DFT results

crystal, symmetry, case, theory, remark, result, experiment
chalcopyrite ZnSiAs2, -, -, r2SCAN+rVV10, -, "κph,a (300 K, r2SCAN BTE) 23.79 W m-1 K-1; r2SCAN lattice thermal conductivity κL in the b direction at room temperature from the phonon Boltzmann equation 23.79 W m-1 K-1; c-axis phonon thermal conductivity κph at room temperature (Boltzmann transport equation, r²SCAN meta-GGA) 21.27 W m-1 K-1; phonon mean free path at 50% cumulative lattice thermal conductivity at room temperature (BTE, r2SCAN) 271.0 nm; lattice contribution to the thermal conductivity at room temperature (directional average, single isotope per element, r2SCAN + BTE) 23.90 W m-1 K-1; relative weight of four-phonon processes in the scattering of heat-conducting phonons at room temperature (r2SCAN Boltzmann transport) 9.8 %", "thermal conductivity 14 W/(m K) (300 K), thermal conductivity 0.14 W/(cm K) (300 K)"
GaSbSe3, "Pnma, no. 62", -, "a calculation of effective masses (r2SCAN on HSE06+D3's structure, without spin-orbit coupling)", -, "average effective mass of holes 0.81 m_0; smallest principal effective mass of holes 0.39 m_0; hole effective mass in the heaviest direction 2.24 m_0; m*_DOS,h 1.45 m_0; splitting between the top two valence bands at the VBM 0.12 eV; minimum energy spacing between the highest and second-highest valence bands near the band edge 0.00 eV", -
V3Te, "Pm-3n, no. 223", "wavelength: 790, thickness: 10", "r2SCAN, for the best-conducting or the mean polarisation", above a zero of ε1 at 0.65 eV that is too damped to count, lowest plasmon energy (best-conducting or mean polarization) 20.97 eV, -
olivine Cd2GeO4, -, -, DFT-r2SCAN, -, ΔEf -1.6 eV atom⁻¹, -
Lu6WO12, "R-3, no. 148", -, r2SCAN+rVV10, -, net spin moment 0.0 μB/atom, -
behierite (TaBO4), -, -, DFT-r2SCAN, -, V/N 9 Å³/atom, volume 8.82 Å³/atom (diffraction)
Sc3Al, P63/mmc, -, vdW-DF-cx, the magnetic order is undecided, maximum local magnetic moment 0.08 μB; net magnetization 0.05 T; spin polarization ratio at the Fermi energy (absolute value) 7 %; energy gain of the FM state over the most stable alternative spin configuration 0.0 meV per magnetic atom, -
Mn6Rh6Ga3Ge, "R-3m, no. 166", -, DFT-r2SCAN, -, elastic shear modulus 58 GPa; elastic modulus (E) 154 GPa, -